First-principles data

DFT (r2SCAN) gives V3Ru3Ir2 (Cmmm) a formation energy of -0.38 eV per atom.

DFT (r2SCAN) gives rhombohedral Sc₂Mn₃Rh (R-3m, No. 166) a formation energy of -0.40 eV per atom.

PBE+D3 predicts that 1T-Gd₂CBr₂ has a formation energy of -1.29 eV per atom.

DFT (PBE) gives rock-salt terbium antimonide a formation energy of -1.16 eV per atom.

DFT (PBE) gives Heusler LiPd₂Ge a formation energy of -0.60 eV per atom.

DFT (r2SCAN) gives monoclinic LiNi₂TeO₆ (Pc, No. 7) a formation energy of -1.32 eV per atom.

DFT (PBE) gives cubic LaIrSi (P2₁3, No. 198) a formation energy of -0.98 eV per atom.

HSEsol gives RbPbSb (Imm2) a formation energy of -0.33 eV per atom.

r2SCAN+rVV10 predicts that hexagonal LiCaBi (P-62m, No. 189) has a formation energy of -0.96 eV per atom.

DFT (PBE) gives monoclinic Pb₂S₃O₆(SO₄) (C2, No. 5) a formation energy of -1.23 eV per atom.

DFT (r2SCAN) gives tetragonal Sc₂IrGa₈ (P4/mmm, No. 123) (spin polarization neglected) a formation energy of -0.54 eV per atom.

hybrid DFT (HSE06) gives M'-type yttrium tantalate a formation energy of -3.40 eV per atom. In the lab, it shows a formation enthalpy of -2067 kJ/mol (M' monoclinic, powder, 298 K, oxide melt solution calorimetry with literature oxide enthalpies).